TiCo2Cu [P4/mmm] by TM → magnetic moment per atom 0.20 μB per atom
VAu2 [C2/m] by LAK → mean density of states in a window of roughly ±0.4 eV centred on E_F 0.747 states/eV per atom
B1 indium monoselenide by DFT (LDA) → enthalpy of formation -0.45 eV/atom [lab value: InSe (phase not stated): formation enthalpy = -28.2 kcal/mol (298 K, combustion calorimetry)]
AlGaTe2 [P4/mmm], 1 + 1 superlattice by DFT (LDA) → calculated band gap 0.00 eV
TaTiSi [P4/nbm], 2:2 superlattice by DFT-PBEsol → enthalpy of formation -0.69 eV/atom
ordered Hf0.5Zr0.5GeSe4 [I-4] by DFT-PBEsol → mean density of states in a window of roughly ±0.4 eV centred on E_F 0.283 states/eV per atom
BeHgSiGeAs4 [I-4], 3:3 superlattice by EV93 → m_e* 0.29 m0
ordered AlSb0.5As0.5 [P-6m2], 1:1 superlattice by PET-OMAD-S (machine-learned potential) → B_0 73 GPa
ordered Ba0.5Sr0.5O [P-3m1], 2:2 superlattice by DFT-r2SCAN → Hill shear modulus 37.75 GPa, Young's modulus (Voigt–Reuss–Hill average) 98.12 GPa, Poisson's ratio (Voigt–Reuss–Hill average) 0.300, speed of sound (longitudinal, polycrystalline) 4.809 km/s, transverse sound velocity v_t of the polycrystalline aggregate 2.572 km/s, Debye temperature from elastic constants 322.3 K
YbPtPb2 [P4/mmm] by DFT-HSE06 (remark: doubtful: it includes the strain energy of another functional's geometry) → enthalpy of formation -0.37 eV/atom
Ta4CuGa [I422] by DFT-r2SCAN → a 6.258 Å, lattice parameter c 5.016 Å, volumetric mass density 14.49 g/cm³, mean nearest-neighbor separation 2.620 Å, mean Cu–neighbor distance (10 nearest neighbors) 2.643 Å
CdZn5Se3S3 [R3], 2:2 superlattice by DFT-PBEsol → enthalpy of formation -0.70 eV/atom
In2Au4BiSb [Amm2], 1:1 superlattice by DFT-PBEsol → enthalpy of formation -0.13 eV/atom
CoNiIr4Si4 [P-3m1], 1 + 1 superlattice by MACE-MPA-0 (machine-learned potential) → average volume per atom 13.6 Å³ per atom
ordered MnPd2Si0.5Ge0.5 [C2/m], 2:2 superlattice by DFT-PBEsol → volumetric mass density 9.136 g/cm³, mean nearest-neighbor separation 2.502 Å, a 10.16 Å, cell length b 3.177 Å, lattice parameter c 14.33 Å, β (conventional cell) 90.00 °
MoAl5 [P6322] by DFT-HSE06 → mean density of states in a window of roughly ±0.4 eV centred on E_F 0.150 states/eV per atom
Hf2Zr2MnFe3 [P4mm], 2:2 superlattice by HISS (remark: doubtful: the cell isn't fully relaxed) → mean density of states in a window of roughly ±0.4 eV centred on E_F 0.249 states/eV per atom, spin polarization around the Fermi energy -11.15 %, highest spin moment of any atom 2.468 μ_B
Ag3In [I4/mmm] by DFT (LDA) → mean density of states in a window of roughly ±0.4 eV centred on E_F 0.288 states/eV per atom
Pt6SnPb [R-3m], 2 + 2 superlattice by DFT-PBEsol → average volume per atom 16.5 Å³ per atom
tin disulfide [I-42d] by MACE-MPA-0 (machine-learned potential) → Hill shear modulus 7.59 GPa, Young's modulus (Voigt–Reuss–Hill average) 18.38 GPa, elastic stiffness coefficient c11 19.94 GPa, elastic stiffness coefficient c12 -0.90 GPa, elastic stiffness coefficient c13 12.76 GPa, elastic stiffness coefficient c33 25.76 GPa
Pd3Ag2Sb [Cmmm] by DFT-r2SCAN → enthalpy of formation -0.23 eV/atom
Sc3Zr [P21/m] by DFT-r2SCAN → a 7.702 Å, cell length b 3.295 Å, lattice parameter c 7.754 Å, volumetric mass density 3.838 g/cm³, mean nearest-neighbor separation 3.169 Å, β (conventional cell) 96.09 °
ordered InAl0.5Ga0.5Se3 [R3m], 1:1 superlattice by rev-vdW-DF2 → calculated band gap 0.41 eV
CoPdGe2 [P21/c], 2 + 2 superlattice by PET-OMat-S (machine-learned potential) → enthalpy of formation -0.33 eV/atom
yttrium disulfide [Immm] by r2SCAN-L → m_h* (harmonic average over directions) 0.542 m0, median optical excitation energy 5.655 eV
CeS2 [Fm-3m] by PET-OMat-S (machine-learned potential) → average volume per atom 23.5 Å³ per atom [lab value: CeS2 (Pnma): volume = 22.42 Å³/atom (diffraction)]
zinc gallium selenide [P-42m] by DFT-HSE06 → a 5.468 Å, lattice parameter c 5.659 Å, volumetric mass density 5.109 g/cm³, mean nearest-neighbor separation 2.435 Å, mean Se–neighbor distance (3 nearest neighbors) 2.443 Å [lab value: ZnGa2Se4 (phase not stated): density = 5.215 g/cm³ (X-ray diffraction)]
ordered Ag2PbSe1.5S1.5 [Cm], 1:1 superlattice by DFT-PBEsol → volumetric mass density 6.239 g/cm³, mean nearest-neighbor separation 2.520 Å, a 7.201 Å, cell length b 12.62 Å, lattice parameter c 6.905 Å, β (conventional cell) 90.29 °
Hf2CoIrNi2Si6 [R3m], 1:1 superlattice by OFR2 → mean density of states in a window of roughly ±0.4 eV centred on E_F 0.332 states/eV per atom
ordered LiAuSe0.5S0.5 [Amm2], 1:1 superlattice by PET-OMAD-S (machine-learned potential) → Debye temperature from elastic constants 143.8 K
Ta3Al [Cmcm] by SCAN+rVV10 → mean density of states in a window of roughly ±0.4 eV centred on E_F 0.587 states/eV per atom
Au4AgIn [Cmmm] by r2SCAN+SOC → mean density of states in a window of roughly ±0.4 eV centred on E_F 0.290 states/eV per atom